Re3B (Cmcm, #63) by r2SCAN -> volume per atom 12.3 Å^3/atom; vs experiment: volume 12.21 Å³/atom (diffraction)
BaCuTeF (P4/nmm, #129) by r2SCAN+D3 -> volume per atom 22.6 Å^3/atom
NaV2O4 (C2/c, #15) by r2SCAN+rVV10 -> volume per atom 11.5 Å^3/atom; vs experiment: volume 11.58 Å³/atom (293 K, diffraction)
PrRu4P12 (Im-3) by LDA -> volume per atom 15.0 Å^3/atom